Calculated properties

Task: estimate the r²SCAN result for La$_3$Cu$_3$Sb$_4$ (I$\bar{4}$3d).
Answer: lattice thermal conductivity along the a axis at 300 K from the Boltzmann transport equation with r2SCAN 2.42 W/(m·K), b-axis κ$_l$ at T = 300 K obtained by solving the BTE with the r²SCAN functional 2.42 W/(m·K), c-axis lattice thermal conductivity at 300 K from the Boltzmann transport equation with r2SCAN 2.42 W/(m·K), r2SCAN BTE mean free path Λ$_{50}$ at 50% thermal conductivity accumulation at 300 K 19.8 nm, proportion of heat-carrying phonon scattering due to four-phonon interactions in an r2SCAN BTE calculation at 300 K 7.9 % and lattice thermal conductivity along the most conductive direction at 300 K (BTE, r2SCAN) 2.42 W/(m·K)
Experimentally, La3Cu3Sb4 (I-43d) has a thermal conductivity of 2.5 W/(m K) (300 K, less the electrons' part).

Q: What does r²SCAN give for BaCa$_3$SiN$_4$ (I4$_1$/a)?
A: The lattice thermal conductivity along the a axis at 300 K from the Boltzmann transport equation with r2SCAN is 0.97 W/(m·K), the b-axis κ$_l$ at T = 300 K obtained by solving the BTE with the r²SCAN functional is 0.97 W/(m·K), the c-axis lattice thermal conductivity at 300 K from the Boltzmann transport equation with r2SCAN is 1.00 W/(m·K), the r2SCAN BTE mean free path Λ$_{50}$ at 50% thermal conductivity accumulation at 300 K is 1.7 nm, the direction-averaged phonon thermal conductivity of the isotopically pure crystal at 300 K from the Boltzmann transport equation with r2SCAN is 0.98 W/(m·K) and the proportion of heat-carrying phonon scattering due to four-phonon interactions in an r2SCAN BTE calculation at 300 K is 17.4 %.

Task: estimate the r2SCAN+rVV10 result for ZnAlSbSe (R3m).
Answer: lattice thermal conductivity along the a axis at 300 K from the Boltzmann transport equation with r2SCAN 9.03 W/(m·K), b-axis κ$_l$ at T = 300 K obtained by solving the BTE with the r²SCAN functional 9.03 W/(m·K), c-axis lattice thermal conductivity at 300 K from the Boltzmann transport equation with r2SCAN 9.97 W/(m·K), r2SCAN BTE mean free path Λ$_{50}$ at 50% thermal conductivity accumulation at 300 K 74.9 nm, direction-averaged phonon thermal conductivity of the isotopically pure crystal at 300 K from the Boltzmann transport equation with r2SCAN 9.53 W/(m·K) and proportion of heat-carrying phonon scattering due to four-phonon interactions in an r2SCAN BTE calculation at 300 K 13.5 %

Task: estimate the r²SCAN result for InAlO$_3$ (P6$_3$/mmc).
Answer: lattice thermal conductivity along the a axis at 300 K from the Boltzmann transport equation with r2SCAN 30.20 W/(m·K), b-axis κ$_l$ at T = 300 K obtained by solving the BTE with the r²SCAN functional 30.20 W/(m·K), c-axis lattice thermal conductivity at 300 K from the Boltzmann transport equation with r2SCAN 26.32 W/(m·K), r2SCAN BTE mean free path Λ$_{50}$ at 50% thermal conductivity accumulation at 300 K 102.3 nm, direction-averaged phonon thermal conductivity of the isotopically pure crystal at 300 K from the Boltzmann transport equation with r2SCAN 28.96 W/(m·K) and proportion of heat-carrying phonon scattering due to four-phonon interactions in an r2SCAN BTE calculation at 300 K 2.6 %

Task: estimate the r2SCAN+rVV10 result for SrBi$_2$Se$_4$ (R$\bar{3}$m).
Answer: lattice thermal conductivity along the a axis at 300 K from the Boltzmann transport equation with r2SCAN 2.85 W/(m·K), b-axis κ$_l$ at T = 300 K obtained by solving the BTE with the r²SCAN functional 2.85 W/(m·K), c-axis lattice thermal conductivity at 300 K from the Boltzmann transport equation with r2SCAN 0.84 W/(m·K), r2SCAN BTE mean free path Λ$_{50}$ at 50% thermal conductivity accumulation at 300 K 25.0 nm, direction-averaged phonon thermal conductivity of the isotopically pure crystal at 300 K from the Boltzmann transport equation with r2SCAN 2.19 W/(m·K) and proportion of heat-carrying phonon scattering due to four-phonon interactions in an r2SCAN BTE calculation at 300 K 8.4 %

Task: estimate the r²SCAN result for LuAlO3 (Pnma).
Answer: lattice thermal conductivity along the a axis at 300 K from the Boltzmann transport equation with r2SCAN 10.37 W/(m·K), b-axis κ$_l$ at T = 300 K obtained by solving the BTE with the r²SCAN functional 11.55 W/(m·K), c-axis lattice thermal conductivity at 300 K from the Boltzmann transport equation with r2SCAN 11.40 W/(m·K), r2SCAN BTE mean free path Λ$_{50}$ at 50% thermal conductivity accumulation at 300 K 93.0 nm, direction-averaged phonon thermal conductivity of the isotopically pure crystal at 300 K from the Boltzmann transport equation with r2SCAN 11.14 W/(m·K) and proportion of heat-carrying phonon scattering due to four-phonon interactions in an r2SCAN BTE calculation at 300 K 6.0 %
Experimentally, it has a thermal conductivity of 11 W/(m K) (perovskite, 298 K, undoped, average of literature values) and a thermal conductivity of 11 W/(m K) (perovskite, single crystal, 298 K, undoped, approximate average of literature data).

Q: What does r²SCAN give for BaZnO2 (P3121)?
A: The lattice thermal conductivity along the a axis at 300 K from the Boltzmann transport equation with r2SCAN is 2.75 W/(m·K), the b-axis κ$_l$ at T = 300 K obtained by solving the BTE with the r²SCAN functional is 2.75 W/(m·K), the c-axis lattice thermal conductivity at 300 K from the Boltzmann transport equation with r2SCAN is 3.16 W/(m·K), the r2SCAN BTE mean free path Λ$_{50}$ at 50% thermal conductivity accumulation at 300 K is 41.0 nm, the direction-averaged phonon thermal conductivity of the isotopically pure crystal at 300 K from the Boltzmann transport equation with r2SCAN is 2.90 W/(m·K) and the proportion of heat-carrying phonon scattering due to four-phonon interactions in an r2SCAN BTE calculation at 300 K is 9.6 %.

Task: estimate the r²SCAN result for InAl$_2$P$_3$ (Cc).
Answer: lattice thermal conductivity along the a axis at 300 K from the Boltzmann transport equation with r2SCAN 25.32 W/(m·K), b-axis κ$_l$ at T = 300 K obtained by solving the BTE with the r²SCAN functional 21.62 W/(m·K), c-axis lattice thermal conductivity at 300 K from the Boltzmann transport equation with r2SCAN 26.09 W/(m·K), r2SCAN BTE mean free path Λ$_{50}$ at 50% thermal conductivity accumulation at 300 K 537.9 nm, direction-averaged phonon thermal conductivity of the isotopically pure crystal at 300 K from the Boltzmann transport equation with r2SCAN 24.36 W/(m·K) and proportion of heat-carrying phonon scattering due to four-phonon interactions in an r2SCAN BTE calculation at 300 K 6.0 %

Task: estimate the r²SCAN result for Li2GeO3 (Cmc21).
Answer: lattice thermal conductivity along the a axis at 300 K from the Boltzmann transport equation with r2SCAN 9.86 W/(m·K), b-axis κ$_l$ at T = 300 K obtained by solving the BTE with the r²SCAN functional 12.05 W/(m·K), c-axis lattice thermal conductivity at 300 K from the Boltzmann transport equation with r2SCAN 17.20 W/(m·K), r2SCAN BTE mean free path Λ$_{50}$ at 50% thermal conductivity accumulation at 300 K 50.0 nm, direction-averaged phonon thermal conductivity of the isotopically pure crystal at 300 K from the Boltzmann transport equation with r2SCAN 13.37 W/(m·K) and proportion of heat-carrying phonon scattering due to four-phonon interactions in an r2SCAN BTE calculation at 300 K 5.8 %

Task: estimate the r²SCAN result for LaV$_3$O$_9$ (P2$_1$/m).
Answer: lattice thermal conductivity along the a axis at 300 K from the Boltzmann transport equation with r2SCAN 1.69 W/(m·K), b-axis κ$_l$ at T = 300 K obtained by solving the BTE with the r²SCAN functional 2.81 W/(m·K), c-axis lattice thermal conductivity at 300 K from the Boltzmann transport equation with r2SCAN 1.96 W/(m·K), r2SCAN BTE mean free path Λ$_{50}$ at 50% thermal conductivity accumulation at 300 K 9.9 nm, direction-averaged phonon thermal conductivity of the isotopically pure crystal at 300 K from the Boltzmann transport equation with r2SCAN 2.12 W/(m·K) and proportion of heat-carrying phonon scattering due to four-phonon interactions in an r2SCAN BTE calculation at 300 K 12.5 %

Task: estimate the r²SCAN result for BaMg$_2$S$_3$ (Immm).
Answer: lattice thermal conductivity along the a axis at 300 K from the Boltzmann transport equation with r2SCAN 3.17 W/(m·K), b-axis κ$_l$ at T = 300 K obtained by solving the BTE with the r²SCAN functional 4.21 W/(m·K), c-axis lattice thermal conductivity at 300 K from the Boltzmann transport equation with r2SCAN 2.70 W/(m·K), r2SCAN BTE mean free path Λ$_{50}$ at 50% thermal conductivity accumulation at 300 K 7.5 nm, direction-averaged phonon thermal conductivity of the isotopically pure crystal at 300 K from the Boltzmann transport equation with r2SCAN 3.41 W/(m·K) and proportion of heat-carrying phonon scattering due to four-phonon interactions in an r2SCAN BTE calculation at 300 K 10.4 %

Q: What does r²SCAN give for ordered Ge$_{0.125}$Si$_{0.875}$ (P$\bar{4}$3m)?
A: The lattice thermal conductivity along the a axis at 300 K from the Boltzmann transport equation with r2SCAN is 68.64 W/(m·K), the b-axis κ$_l$ at T = 300 K obtained by solving the BTE with the r²SCAN functional is 68.64 W/(m·K), the c-axis lattice thermal conductivity at 300 K from the Boltzmann transport equation with r2SCAN is 68.64 W/(m·K), the r2SCAN BTE mean free path Λ$_{50}$ at 50% thermal conductivity accumulation at 300 K is 333.8 nm, the direction-averaged phonon thermal conductivity of the isotopically pure crystal at 300 K from the Boltzmann transport equation with r2SCAN is 76.44 W/(m·K) and the proportion of heat-carrying phonon scattering due to four-phonon interactions in an r2SCAN BTE calculation at 300 K is 5.1 %.